Simulation summary

AlAs4In4P (Imm2, orthorhombic), +3% uniaxial strain along [100], other dimensions held by GGA-PBEsol (remark: without LO-TO splitting) -> top optical phonon 333 cm-1
La3SSc (Pm-3m, cubic) by HSE (remark: without LO-TO splitting) -> top optical phonon 329 cm-1
Be2GeP4Sn (I-4, tetragonal) by GGA-PBEsol (remark: without LO-TO splitting) -> top optical phonon 617 cm-1
MoTe4Ti (Pmmn, orthorhombic), on the lattice of ZrMoTe4 by r2SCAN+rVV10 (remark: without LO-TO splitting) -> top optical phonon 270 cm-1
AgGeSeS2 (C2/m), +1.5% biaxial strain in the (001) plane by rVV10 (remark: without LO-TO splitting) -> top optical phonon 365 cm-1
Cl6LuNa3 (R3, rhombohedral) by PET-MAD-S 1.6+D3(BJ) (machine-learned potential) (remark: without LO-TO splitting) -> top optical phonon 268 cm-1
Gd2S3-type scandium oxide (Pnma, orthorhombic) by GGA-PBEsol (remark: without LO-TO splitting) -> top optical phonon 667 cm-1; vs expt.: Sc2O3 (Ia-3): highest zone-centre phonon 669 cm⁻¹ (powder, Raman)
Co4Ni (Immm, orthorhombic), +1.2% biaxial strain in the (100) plane by GGA-PBEsol (remark: without LO-TO splitting) -> top optical phonon 249 cm-1
H2SSr2 (P-3m1, trigonal) by PET-OMAD-S (machine-learned potential) (remark: without LO-TO splitting) -> top optical phonon 856 cm-1
As2BiCd2SbSn2 (C2, monoclinic), +2.4% uniaxial strain along [100] by LDA (remark: without LO-TO splitting) -> top optical phonon 204 cm-1
MgHf3C (Pm-3m) by PET-MAD-S 1.6 (machine-learned potential) (remark: without LO-TO splitting) -> top optical phonon 533 cm-1
MgHg7SSe7 (P3m1) by r²SCAN (remark: without LO-TO splitting) -> top optical phonon 289 cm-1
Ni2Te (Cmcm, orthorhombic), +1.5% biaxial strain in the (010) plane by rVV10 (remark: without LO-TO splitting) -> top optical phonon 252 cm-1
Ca2Pd3Ga (R-3m) by HSE (remark: without LO-TO splitting) -> top optical phonon 230 cm-1
Ag2I4InTl (P2/m, monoclinic) by MACE-MPA-0 (machine-learned potential) (remark: without LO-TO splitting) -> top optical phonon 91 cm-1
Si6Ta2W (C222, orthorhombic) by GGA-PBEsol (remark: without LO-TO splitting) -> top optical phonon 429 cm-1
As3GaIn4P2 (Imm2, orthorhombic), +1% biaxial strain in the (001) plane by GGA-PBEsol (remark: without LO-TO splitting) -> top optical phonon 315 cm-1
InKMg2S4 (I-42m, tetragonal) by MACE-MPA-0 (machine-learned potential) (remark: without LO-TO splitting) -> top optical phonon 306 cm-1
AuIn2Ni (P4/mmm, tetragonal), at 10 GPa by GGA-PBEsol (remark: without LO-TO splitting) -> top optical phonon 189 cm-1
Tl3VO4 (thallium(I) orthovanadate) (Imm2, orthorhombic), -0.75% uniaxial strain along [100] by GGA-PBEsol (remark: without LO-TO splitting) -> top optical phonon 821 cm-1
CaO2 (calcium peroxide) (C2/c, monoclinic), -1.5% biaxial strain in the (001) plane by GGA-PBEsol (remark: without LO-TO splitting) -> top optical phonon 895 cm-1
AgCs4Cu3 (Pmm2, orthorhombic), -1% biaxial strain in the (001) plane by r²SCAN (remark: without LO-TO splitting) -> top optical phonon 219 cm-1
Al2IrRu2Ti (Cmmm, orthorhombic) by PET-OMat-S (machine-learned potential) (remark: without LO-TO splitting) -> top optical phonon 348 cm-1
N3PZn2 (Cmc21, orthorhombic), +2% uniaxial strain along [100] by r²SCAN (remark: without LO-TO splitting) -> top optical phonon 976 cm-1